Compound, Space group, System, Theory, Remark, Result, experimental value
Li2PdH2, I4/mmm, -, WC, -, D(E) averaged from about 0.2 eV below to about 0.2 eV above EF 0.090 states/eV per atom, -
alpha-FeSO4, -, +2.4% uniaxial strain along [100], PBE+U, -, net magnetization 0.7 μB/atom, -
monoclinic YScSi2O7, "C2, monoclinic", +1.6% biaxial strain in the (100) plane, PET-OMAD-S (machine-learned potential), -, E_strained − E_unstrained 3.782 meV atom⁻¹; direction-averaged in-plane stress σip (positive for tension) 3.102 GPa, -
orthorhombic HfNbTi2Si4, "Pmmm, orthorhombic", at 7.5 GPa, DFT-PBEsol, -, D(E) averaged from about 0.2 eV below to about 0.2 eV above EF 0.517 states/eV per atom, -
SnBiSbSe4, -, two-dimensional crystal, DFT-PBEsol, -, theoretical minimum direct energy gap 0.758 eV, -
trigonal Cd5ZnTe6, "P3m1, trigonal", "+2.25% biaxial strain in the (11-20) plane, other dimensions held", PET-OMAD-S (machine-learned potential), -, E_strained − E_unstrained 9.555 meV atom⁻¹; direction-averaged in-plane stress σip (positive for tension) 1.948 GPa, -
rhombohedral Pt2Cu3, "R-3m, rhombohedral", "+2% biaxial strain in the (11-20) plane, other dimensions held", MEAM (force field), -, E_strained − E_unstrained 12.75 meV atom⁻¹; direction-averaged in-plane stress σip (positive for tension) 7.180 GPa, -
cubic GaSi3, "Fm-3m, cubic", -, DFT (LDA), doubtful, D(E) averaged from about 0.2 eV below to about 0.2 eV above EF 0.471 states/eV per atom; average Fermi velocity 12.63 10⁵ m/s, -
MnP-type NiSi, "Pnma, orthorhombic", -, GFN1-xTB (tight binding), doubtful: it relaxed to a cell whose proportions differ from the given one's by over 8%, average volume per atom 14 Å³/atom, volume = 12.15 Å³/atom (diffraction)
monoclinic Hf3ZrS5Se3, "Pm, monoclinic", +3% uniaxial strain along [100], DFT (LDA), -, theoretical energy band gap 0.3 eV, -
cubic KNbCl6, "F-43m, cubic", +1.6% biaxial strain in the (001) plane, DFT (LDA), without LO-TO splitting, highest Γ-point phonon frequency 379 cm⁻¹, -
YTe3, Cmcm, -, vdW-DF-C09, -, D(E) averaged from about 0.2 eV below to about 0.2 eV above EF 0.240 states/eV per atom, -
monoclinic Ce2Cl3Br3, "Pm, monoclinic", -1.2% uniaxial strain along [010], PET-OMat-S (machine-learned potential), -, E_strained − E_unstrained 0.310 meV atom⁻¹; uniaxial tensile stress (negative in compression) -0.295 GPa, -
monoclinic Mg3Al2N4, "C2/c, monoclinic", -0.75% biaxial strain in the (010) plane, DFT-PBEsol, without LO-TO splitting, highest Γ-point phonon frequency 793 cm⁻¹, -
Li3AuO2, R-3c, -, MACE-MPA-0+D3(BJ) (machine-learned potential), -, average volume per atom 11 Å³/atom, -
rhombohedral VNbSiN, "R3m, rhombohedral", -, PET-OMat-S (machine-learned potential), -, lowest Γ-point phonon frequency excluding acoustic modes (imaginary reported as negative) 109.2 cm⁻¹, -